| Crystal | Space group | Case | Method | Remark | Formation energy [eV/atom] | measured |
|---|---|---|---|---|---|---|
| ZnSeS (S fraction 0.509) | F-43m | substitutionally disordered alloy | DFT (r2SCAN) | - | -0.91 | - |
| beryllium diphosphide (BeP2) | C2/c | - | DFT (r2SCAN) | - | -0.40 | - |
| (Ba0.25Sr0.75)2SiO4 | Pnma | substitutionally disordered alloy | DFT (r2SCAN) | The cell didn't keep the structure that is given, since the atoms of one kind of site moved 0.33 Å together, so its values are those of a distorted form | -3.28 | - |
| YPuBr5 (yttrium plutonium bromide) | P21/m | - | r2SCAN+rVV10 | - | -2.01 | - |
| Ta0.5Cr0.5Si2 | P6222 | substitutionally disordered alloy | DFT (r2SCAN) | - | -0.28 | - |
| W2As3 (tungsten arsenide) | C2/m | - | DFT (r2SCAN) | - | -0.10 | - |
| Ba2Ge2Te5 | Pna21 | - | r2SCAN+rVV10 | - | -1.03 | - |
| copper(I) phosphate (Cu3PO4) | P-3m1 | - | DFT (r2SCAN) | - | -1.26 | - |
| (Ti0.738Hf0.262)2Cu | I4/mmm | substitutionally disordered alloy | DFT (r2SCAN) | - | -0.11 | - |
| NbBa3P3O | Pnma | - | r2SCAN+rVV10 | - | -1.69 | - |
| ZrTa2C3 (zirconium tantalum carbide) | Immm | - | DFT (r2SCAN) | - | -0.82 | - |
| Mg0.938Ag0.062Te | P63mc | substitutionally disordered alloy | r2SCAN+rVV10 | - | -0.94 | - |
| ZnMn2S4 | Fd-3m | - | DFT (r2SCAN) | - | -0.90 | - |
| Ti3.75Mn1.25Ge3 | P63/mcm | random alloy | DFT (r2SCAN) | - | -0.60 | - |
| stannite-type CoCu2SiS4 | - | - | DFT (r2SCAN) | - | -0.56 | - |
| YTi4N6 (yttrium titanium nitride) | Cmcm | - | DFT (r2SCAN) | - | -1.83 | - |
| HfZr5C6 (hafnium zirconium carbide) | C2/m | - | DFT (r2SCAN) | - | -1.01 | - |
| NbCsOBr4 | C2 | - | r2SCAN+rVV10 | - | -1.73 | - |
| LuV0.75Ni0.25O3 | Pnma | substitutionally disordered alloy | r2SCAN+U | - | -3.12 | - |
| Ag3SnP7 (silver tin phosphide) | P21/m | - | DFT (r2SCAN) | - | -0.09 | - |
| YAl7N8 (yttrium aluminum nitride) | Cm | - | DFT (r2SCAN) | - | -1.52 | - |
| Cu0.75Ag0.25GaS2 | I-42d | substitutionally disordered alloy | DFT (r2SCAN) | - | -0.68 | - |
| In2HfF6 (indium hafnium fluoride) | C2/m | - | r2SCAN+rVV10 | - | -3.07 | - |
| Ni0.5Mn0.5O | Fm-3m | substitutionally disordered alloy | r2SCAN+U | - | -1.59 | - |
| C15 Ir2Sc | - | - | DFT (r2SCAN) | - | -0.81 | formation enthalpy = -198.9 kJ/mol, or -0.6872 eV/atom (powder, direct synthesis calorimetry) |
| Gd2Ti1.5Ru0.5O7 | Fd-3m | substitutionally disordered alloy | DFT (r2SCAN) | - | -3.28 | - |
| Sr0.5Ca1.5SiO4 | P21/c | random alloy | DFT (r2SCAN) | - | -3.30 | - |
| beta-zinc diphosphide | - | - | DFT (r2SCAN) | - | -0.33 | ZnP2 (phase not stated): formation enthalpy = -24.3 kcal/mol (298 K) |
| wurtzite-derived Mg2PN3 | - | - | DFT (r2SCAN) | - | -1.12 | - |
| SrIrO4 (strontium iridium oxide) | C2/c | - | DFT (r2SCAN) | - | -1.61 | - |
| As2S0.312Se2.688 | P21/c | substitutionally disordered alloy | r2SCAN+rVV10 | - | -0.14 | - |
| BaMo0.25Nb0.75O3 | Pm-3m | random alloy | r2SCAN+U | - | -3.11 | - |